Simulation summary

VO2(M2) (C2/m) | HSE | ion-clamped dielectric constant 7.36 | refractive index n 2.71 | double refraction 0.148 | electronic zero-frequency reflectivity R(0) 0.213 | clamped-ion polarisability 4.81 Å³ per formula unit; vs experimental value: VO2 (P21/c): electronic permittivity 12 (295 K, infrared micro-transmission), refractive index 2.76 (at 3400 nm)
double perovskite TaLa₂LiO₆ | HSE | ion-clamped dielectric constant 4.16 | refractive index n 2.04 | double refraction 0.040 | electronic zero-frequency reflectivity R(0) 0.117 | clamped-ion polarisability 15.8 Å³ per formula unit
tetragonal SnMgN₂ (I4̄2d) | r²SCAN | ion-clamped dielectric constant 5.65 | ionic dielectric constant 3.93 | refractive index n 2.38 | double refraction 0.083 | electronic zero-frequency reflectivity R(0) 0.166 | clamped-ion polarisability 8.10 Å³ per formula unit
triclinic Al₁₇O₂₁N₃ (P1) | r²SCAN | ion-clamped dielectric constant 3.18 | ionic dielectric constant 5.99 | refractive index n 1.78 | double refraction 0.014 | electronic zero-frequency reflectivity R(0) 0.079 | clamped-ion polarisability 37.7 Å³ per formula unit
tetragonal CoNiMg₃₀O₃₂ (P4/mmm) | r²SCAN+U and HSE06 | ion-clamped dielectric constant 3.07 | ionic dielectric constant 6.76 | refractive index n 1.75 | double refraction 0.001 | electronic zero-frequency reflectivity R(0) 0.075 | clamped-ion polarisability 58.0 Å³ per formula unit
calciotantite (Ta₄CaO₁₁) | r²SCAN | ion-clamped dielectric constant 4.74 | ionic dielectric constant 32.9 | refractive index n 2.18 | double refraction 0.057 | electronic zero-frequency reflectivity R(0) 0.137 | clamped-ion polarisability 27.3 Å³ per formula unit
monoclinic KNpO₁₁N₃ (C2/c) | HSE | ion-clamped dielectric constant 2.42 | refractive index n 1.55 | double refraction 0.165 | electronic zero-frequency reflectivity R(0) 0.047 | clamped-ion polarisability 17.5 Å³ per formula unit
hexagonal AlCa₃Na₃Sb₄ (P6₃mc) | r²SCAN and r²SCAN+rVV10 | ion-clamped dielectric constant 7.92 | ionic dielectric constant 6.50 | refractive index n 2.81 | double refraction 0.153 | electronic zero-frequency reflectivity R(0) 0.226 | clamped-ion polarisability 54.4 Å³ per formula unit
triclinic W₂AlNiO₈ (P1) | HSE | ion-clamped dielectric constant 5.41 | refractive index n 2.33 | double refraction 0.221 | electronic zero-frequency reflectivity R(0) 0.159 | clamped-ion polarisability 17.6 Å³ per formula unit
AgGa(SO4)2 (C2/m) | r²SCAN | ion-clamped dielectric constant 2.84 | ionic dielectric constant 5.21 | refractive index n 1.68 | double refraction 0.037 | electronic zero-frequency reflectivity R(0) 0.065 | clamped-ion polarisability 13.4 Å³ per formula unit
monoclinic Ag₂BaSiSe₂S₂ (C2) | HSE | ion-clamped dielectric constant 5.85 | refractive index n 2.42 | double refraction 0.184 | electronic zero-frequency reflectivity R(0) 0.172 | clamped-ion polarisability 28.5 Å³ per formula unit
barite-type BeBaF₄ | r²SCAN | ion-clamped dielectric constant 2.21 | refractive index n 1.49 | double refraction 0.014 | electronic zero-frequency reflectivity R(0) 0.038 | clamped-ion polarisability 5.63 Å³ per formula unit | highest polar longitudinal optical phonon frequency 950 1/cm; vs experimental value: BeBaF4 (phase not stated): refractive index 1.456 (at 589 nm, middle principal value)
Rb2(H3PO4)(SeO4) (Pc) | HSE | ion-clamped dielectric constant 2.26 | refractive index n 1.50 | double refraction 0.046 | electronic zero-frequency reflectivity R(0) 0.040 | clamped-ion polarisability 15.4 Å³ per formula unit
orthorhombic Sc₂BaS₄ (Pnma) | HSE | ion-clamped dielectric constant 6.00 | refractive index n 2.45 | double refraction 0.086 | electronic zero-frequency reflectivity R(0) 0.177 | clamped-ion polarisability 23.9 Å³ per formula unit
trigonal Mo₂HfO₈ (P3̄1c) | HSE | ion-clamped dielectric constant 3.59 | refractive index n 1.89 | double refraction 0.103 | electronic zero-frequency reflectivity R(0) 0.095 | clamped-ion polarisability 18.4 Å³ per formula unit
CsNbO3 (P21/c) | HSE | ion-clamped dielectric constant 3.25 | refractive index n 1.80 | double refraction 0.118 | electronic zero-frequency reflectivity R(0) 0.082 | clamped-ion polarisability 9.72 Å³ per formula unit